DFT results

With DFT (LDA), we obtain for an I-on-Te substitution ($\mathrm{I_{Te}}$) (site 1 of 3) in Zn$_{7}$S$_{4}$Te$_{3}$ (space group No. 160) (1 in 9) (remark: doubtful: it includes the strain energy of another functional's geometry) a substitutional energy of 0.74 eV.
With DFT-PBEsol, we obtain for CaCo$_{2}$As$_{2}$ (space group No. 129) an atomic volume of 15.3 Å^3/atom.
Calculations on a (110)-oriented InSn$_{3}$Se$_{4}$ surface (space group No. 123) (5.9 Å film) with DFT-HSE06 yield a theoretical bandgap of 0.00 eV.
With PET-OMat-S (machine-learned potential), we obtain for a (101)-oriented Sr$_{4}$IrAu surface (space group No. 123) (12.7 Å film) a surface energy σ of 0.31 J m-2.
Calculations on a (110)-oriented Mg$_{3}$Au$_{2}$Zn$_{2}$ surface (space group No. 65) (11.9 Å film) with DFT-HSE06 (remark: doubtful: it includes the strain energy of another functional's geometry) yield a surface energy σ of 1.05 J m-2.
Calculations on a (110)-cut slab of VRu (about 13 Å thick) with DFT-PBEsol yield a density of states within about 0.2 eV of the Fermi energy of 1.326 states/eV per atom.
Experiment gives ScAs (Fm-3m) a = 5.464 Å (diffraction). With DFT-r2SCAN, we obtain for rock-salt ScAs (space group No. 225) a lattice parameter a of 5.475 Å, a mass per unit volume of 4.853 g cm⁻³, an average nearest-neighbour interatomic distance of 2.737 Å and a shortest nearest-neighbor distance of 2.737 Å.
Calculations on the (10-10) surface of Y3CBi (space group P63/mmc) (17.5 Å film) with DFT (LDA) yield a density of states within about 0.2 eV of the Fermi energy of 1.033 states/eV per atom.
With DFT-r2SCAN, we obtain for a neutral S vacancy (site 2 of 2) in SnSTe (space group R3m) (24-atom cell) a mean outward displacement of first-shell atoms from the defect site of 0.076 Å and a maximum host-atom displacement of 0.697 Å.
With DFT-r2SCAN, we obtain for a neutral Mg-on-Be antisite ($\mathrm{Mg_{Be}}$) in MgBeSi$_{2}$As$_{4}$ (space group No. 82) (64-atom cell) a mean outward displacement of first-shell atoms from the defect site of 0.242 Å and a maximum host-atom displacement of 0.243 Å.
Calculations on a Hf-on-Sc substitution ($\mathrm{Hf_{Sc}}$) in ScNiZn$_{4}$ (space group No. 51) (1 in 4) with DFT-PBEsol yield a density of states within about 0.4 eV of the Fermi energy of 0.477 states/eV per atom.
Calculations on a (11$\bar{2}$0)-oriented Lu$_{2}$Te$_{3}$ surface (space group No. 148) (11.0 Å film) with DFT-HSE06 yield a theoretical bandgap of 1.80 eV.
With DFT-r2SCAN, we obtain for a (001)-oriented MnP-type RhSb surface (6.3 Å film) (remark: doubtful) a work function Φ of 4.66 eV.
With MVS, we obtain for the (001) surface of RuPS (space group P21/c) (8.1 Å film) a work function Φ of 5.06 eV.
Calculations on a (100)-oriented BaCaCdAs$_{2}$ surface (space group No. 36) (4.4 Å film) with r2SCAN+rVV10 yield a surface energy σ of 0.90 J m-2.
Measurements on Sr3V2O8 (R-3m) find a band gap of 3.45 eV (powder, 295 K, UV-visible diffuse reflectance). Calculations on palmierite-type Sr$_{3}$V$_{2}$O$_{8}$ with DFT-PBEsol yield a theoretical bandgap of 3.65 eV.